First-principles data

cubic Cl₆Cs₂HgPb [Fm3̄m, no. 225], [111] axis strained uniaxially by -3.6% | LDA | theoretical band gap: 1.10 eV
BaSrCa2Bi2O [I4mm] | r²SCAN | lattice constant a: 4.899 Å | lattice constant c: 17.69 Å | density: 5.779 g/cm³ | mean distance to the nearest neighbour: 2.840 Å
rhombohedral Ag₂S₃ [R3̄m, no. 166], P = 7.5 GPa | HISS | density of states within about 0.2 eV of the Fermi level: 0.269 states/eV per atom
Cs2AgSnBr5Cl [I4mm] | PET-OMAD-S (machine-learned potential) | elastic constant C44: 9.77 GPa | Poisson's ratio (Hill average): 0.321 | longitudinal speed of sound in a polycrystal: 3.009 km/s | transverse speed of sound in a polycrystal: 1.544 km/s | elastic Debye temperature: 161.4 K
tetragonal BaLaPt [P4/nmm, no. 129] | PET-MAD-S 1.6 (machine-learned potential) | lowest optical phonon at the zone centre (negative if imaginary): 33.16 cm⁻¹
trigonal BiGeLiSe₃ [P3m1, no. 156] | LDA (remark: without LO-TO splitting) | highest zone-center phonon frequency: 255 cm-1
tetragonal Ga₂InSe₄ [P4̄2m, no. 111] | HSE06 (remark: doubtful: it includes the strain energy of another functional's geometry) | formation energy: -0.55 eV/atom
rock-salt LaN [Fm-3m], at 9 GPa | PBEsol | volume: 17.0 Å³/atom; vs expt.: LaN (Fm-3m) at ambient pressure: volume 18.30 Å³/atom (diffraction)
hexagonal BaO₃Pd [P6₃mc, no. 186] | MACE-MPA-0 (machine-learned potential) | elastic constant C44: 16.73 GPa | Poisson's ratio (Hill average): 0.302 | longitudinal speed of sound in a polycrystal: 4.046 km/s | transverse speed of sound in a polycrystal: 2.156 km/s | elastic Debye temperature: 285.2 K
tetragonal Cu₂FeNi [I4̄m2, no. 119] | PBEsol+DMFT | largest lasting moment of a d shell in the paramagnet: 2.430 μB | largest instantaneous moment of a d shell: 2.648 μB
In2C3N6 [C2/m] | r²SCAN | elastic Debye temperature: 411.5 K
Fe7Co2Al3 [C2/m] | EAM (force field) | shear modulus (Hill average): 71.84 GPa | Young's modulus (Hill average): 184.7 GPa | energy relative to the Immm order with 67% unlike pairs: -21.85 meV/atom | Poisson's ratio (Hill average): 0.285 | longitudinal speed of sound in a polycrystal: 6.025 km/s | transverse speed of sound in a polycrystal: 3.301 km/s